Calculated properties

zinc metavanadate (Amm2); DFT-HSE06; calculated bandgap energy: 3.37 eV [experimental value: ZnV2O6 (C2/m): band gap 2.09 eV (powder, diffuse reflectance)]
A15 Cr3Rh (Pm-3n); DFT-PBEsol; average volume per atom: 12.0 A^3/atom
PtCd3 (I4/mmm); DFT-PBEsol; elastic constant C13: 96.62 GPa; elastic constant C33: 153.5 GPa; elastic constant C44: 47.31 GPa; Hill-averaged Poisson ratio: 0.367
Ge2H8NO2P (P21/c); HSE06+D3; mass density: 2.211 g/cc; mean nearest-neighbour distance: 1.381 Å; unit-cell parameter a: 6.421 Å; unit-cell edge length b: 6.836 Å; lattice constant c: 15.81 Å; lattice parameter β (conventional cell): 94.50 deg
cadmium orthogermanate (I4/mmm); vdW-DF-C09 (remark: without LO-TO splitting); highest Γ-point phonon frequency: 739 cm^-1
FePd8Cu2 (C2/m), biaxially strained by -2% in the (001) plane; EAM (force field); average volume per atom: 13.8 A^3/atom
PtLi8 (I4/mmm); DFT-PBEsol; calculated bandgap energy: 0.00 eV
Cd3SnS2Se2 (Pmm2); DFT-HSE06 (remark: doubtful: it includes the strain energy of another functional's geometry); formation energy per atom: -0.53 eV per atom
Sr2HfTiSe6 (P4mm); DFT-r2SCAN; unit-cell parameter a: 5.108 Å; lattice constant c: 10.32 Å; mass density: 5.399 g/cc; mean nearest-neighbour distance: 2.667 Å; smallest first-neighbour distance of hafnium: 2.498 Å; d_max from Hf to its first coordination shell: 2.775 Å
VS2H (R3m), +3% uniaxial deformation along [1-100]; r²SCAN-L (remark: doubtful); effective mass of electrons: 1.19 mₑ
RbIrS2 (P-3m1); evGW0@PBEsol; calculated bandgap energy: 2.09 eV
Fe3Co4Pd3 (P3m1); optB86b-vdW; magnetic moment per atom: 1.57 μB/atom
ordered Ba0.5Sr0.5ZrO3 (Pmma), Pmma chemical order, 33% hetero-pairs; DFT-r2SCAN; formation energy per atom: -3.64 eV per atom
ZrAlMoN3 (I4mm); DFT-r2SCAN; DOS within ~0.2 eV of EF: 0.440 states/eV per atom
orthorhombic dichromium boride, +3% uniaxial deformation along [100]; DFT-r2SCAN; average volume per atom: 9.4 A^3/atom [experimental value: unstrained Cr2B (I4/mcm): volume 9.67 Å³/atom (diffraction)]
YTiNbIr2 (I-4m2); DFT-HSE06; formation energy per atom: -0.85 eV per atom